First-principles data

Formula  Symmetry  Case  Functional  Remark  Result  measured
orthorhombic ordered PbZr0.5Ti0.5O3  Pmm2, #25  under biaxial strain of +1.6% in the (001) plane  PBEsol  -  lattice constant a 4.076 Å; lattice constant b 8.068 Å; lattice constant c 4.178 Å; density 7.850 g/cm³; mean distance to the nearest neighbour 2.043 Å; shortest distance from Pb to its first shell of neighbours 2.474 Å  -
GdPt2AgZn2  Imm2  -1.2% biaxial strain in the (001) plane  PBE  -  lattice constant a 5.198 Å; lattice constant b 5.499 Å; lattice constant c 7.315 Å; density 12.49 g/cm³; mean distance to the nearest neighbour 2.722 Å; shortest distance from Zn to its first shell of neighbours 2.592 Å  -
trigonal MgMnO2  P3m1, #156  -  PBE  not the ground state  lattice constant a 3.347 Å; lattice constant c 5.340 Å; density 3.566 g/cm³; mean distance to the nearest neighbour 2.014 Å  -
tetragonal ordered Ba0.5Sr0.5ZrO3  P4/mmm, #123  under biaxial strain of -4.5% in the (001) plane  LDA  -  lattice constant a 3.927 Å; lattice constant c 8.420 Å; density 6.439 g/cm³; mean distance to the nearest neighbour 2.155 Å; shortest distance from Zr to its first shell of neighbours 1.964 Å; longest distance from Zr to its first shell of neighbours 2.137 Å  -
orthorhombic SiSe2 (silicon(IV) selenide)  Ibam, #72  under biaxial strain of +1.5% in the (100) plane  PBE+D3(BJ)  -  lattice constant a 5.808 Å; lattice constant b 9.608 Å; lattice constant c 5.926 Å; density 3.737 g/cm³; mean distance to the nearest neighbour 2.302 Å; shortest distance from Si to its first shell of neighbours 2.302 Å  SiSe2 (Ibam): a = 5.76, b = 6.03, c = 9.76 Å (diffraction, on the paper's own axes); unstrained SiSe2 (Ibam): density 3.65 g/cm³
orthorhombic Ti2HfMoSi4  Pmm2, #25  at a pressure of 2 GPa  PBE  -  lattice constant a 3.585 Å; density 6.558 g/cm³; mean distance to the nearest neighbour 2.585 Å; change in volume -1.890 %  -
orthorhombic ScGaTa2O8  Imm2, #44  at a pressure of 2.5 GPa  PBE  -  lattice constant a 6.655 Å; lattice constant b 6.720 Å; lattice constant c 6.210 Å; density 7.229 g/cm³; mean distance to the nearest neighbour 1.981 Å; shortest distance from Ta to its first shell of neighbours 1.933 Å  -
cubic Tb3Al  Pm-3m, #221  [111] axis strained uniaxially by +1%  PBE  -  lattice constant a 4.752 Å; density 7.798 g/cm³; mean distance to the nearest neighbour 3.347 Å; shortest distance from Al to its first shell of neighbours 3.347 Å; longest distance from Al to its first shell of neighbours 3.372 Å; mean transverse strain -0.110 %  -
kesterite Cu2ZnSnSe4  I-4  +0.75% biaxial strain in the (001) plane  PBEsol  -  lattice constant a 5.701 Å; lattice constant c 11.21 Å; density 5.717 g/cm³; mean distance to the nearest neighbour 2.423 Å; shortest distance from Se to its first shell of neighbours 2.388 Å; longest distance from Se to its first shell of neighbours 2.595 Å  unstrained Cu2ZnSnSe4 (tetragonal, I-4): a = 5.693, c = 11.33 Å, density 5.68 g/cm³
orthorhombic ordered GaP0.4As0.6  Imm2, #44  -  r2SCAN  -  lattice constant a 3.946 Å; lattice constant b 19.72 Å; lattice constant c 5.576 Å; density 4.864 g/cm³; mean distance to the nearest neighbour 2.391 Å  -
orthorhombic Sn2CSi5  Cmm2, #35  [010] axis strained uniaxially by -1.5%  r2SCAN  -  lattice constant a 7.627 Å; lattice constant b 7.646 Å; lattice constant c 5.546 Å; density 4.003 g/cm³; mean distance to the nearest neighbour 2.209 Å; shortest distance from Sn to its first shell of neighbours 2.290 Å  -
orthorhombic Gd3CeO4  Amm2, #38  at a pressure of 5 GPa  PBE  -  lattice constant a 3.768 Å; lattice constant b 7.545 Å; lattice constant c 10.66 Å; density 7.403 g/cm³; mean distance to the nearest neighbour 2.300 Å; shortest distance from Ce to its first shell of neighbours 2.287 Å  -
YSc2InN4  I-4m2  -  r2SCAN  -  lattice constant a 4.655 Å; lattice constant c 9.276 Å; density 5.776 g/cm³; mean distance to the nearest neighbour 2.252 Å; shortest distance from Y to its first shell of neighbours 2.330 Å; longest distance from Y to its first shell of neighbours 2.402 Å  -
orthorhombic LiBiZr2Se6  Pmm2, #25  at a pressure of 0.5 GPa  PBEsol  -  lattice constant a 5.129 Å; lattice constant b 10.31 Å; lattice constant c 5.306 Å; density 5.160 g/cm³; mean distance to the nearest neighbour 2.579 Å; shortest distance from Bi to its first shell of neighbours 2.785 Å  -
trigonal MnCo2  P-3m1, #164  [1-100] axis strained uniaxially by -1%  PBEsol  -  lattice constant a 2.406 Å; lattice constant c 5.965 Å; density 9.526 g/cm³; mean distance to the nearest neighbour 2.406 Å; shortest distance from Co to its first shell of neighbours 2.406 Å; longest distance from Co to its first shell of neighbours 2.470 Å  -
WMo3N4  C2/m  -3% uniaxial strain along [010]  r2SCAN  -  lattice constant a 12.48 Å; lattice constant b 2.768 Å; lattice constant c 4.989 Å; density 11.07 g/cm³; mean distance to the nearest neighbour 2.157 Å; shortest distance from N to its first shell of neighbours 2.147 Å  -